Computed values

Compound  Symmetry  Case  experiment  Functional  Remark  Result
ordered AlP₀.₇₅Sb₀.₂₅  Amm2  [100] axis strained uniaxially by +2%  -  vdW-DF3-opt2  -  calculated E_g (direct) 0.691 eV
ZnCdSSe  Cm  under biaxial strain of +1% in the (001) plane, other dimensions fixed  Cd0.5Zn0.5S0.5Se0.5 (wurtzite, P63mc): band gap 2.43 eV (film, 300 K, optical transmission)  HSE06  -  calculated E_g (direct) 2.088 eV
ordered Sn₀.₂₅Si₀.₃₇₅Ge₀.₃₇₅  Pm  [001] axis strained uniaxially by +1%  -  r²SCAN+rVV10  doubtful: the gap is so narrow that the bands may be crossed or inverted  calculated E_g (direct) 0.111 eV
Rb3YCl6  R-3  -  -  HSE06  -  calculated E_g (direct) 6.564 eV; Voigt–Reuss–Hill shear modulus 5.43 GPa; VRH-averaged elastic modulus E 14.39 GPa; c11 24.65 GPa; c12 12.73 GPa; c13 8.59 GPa
Lu₃GaAlN₅  I4mm  -  -  DD-r²SCANH  -  calculated E_g (direct) 1.058 eV
CsMgAuSe₂  Cmme  -  -  AM05  -  calculated E_g (direct) 2.264 eV
BeMgCd₂Te₄  P4̄2m  (001)-plane biaxial strain: +0.8%  -  r2SCAN  -  calculated E_g (direct) 2.006 eV
InB₃N₄  Cm  under biaxial strain of +1% in the (001) plane, other dimensions fixed  -  HSE06  -  calculated E_g (direct) 1.927 eV
Sr₂CdMoO₆  I4/m  -  -  HSE12  -  calculated E_g (direct) 4.252 eV
InGa3P2As2  P3m1  -  -  LDA  doubtful: the gap is so narrow that the bands may be crossed or inverted  calculated E_g (direct) 0.061 eV
In₃Ga₂P₂Sb₃  C2  (010)-plane biaxial strain: +0.8%  -  evGW@r²SCAN  -  calculated E_g (direct) 0.836 eV
BaS₂ (barium disulfide)  Immm  (010)-plane biaxial strain: +2.4%  -  DD-PBE0  -  calculated E_g (direct) 2.913 eV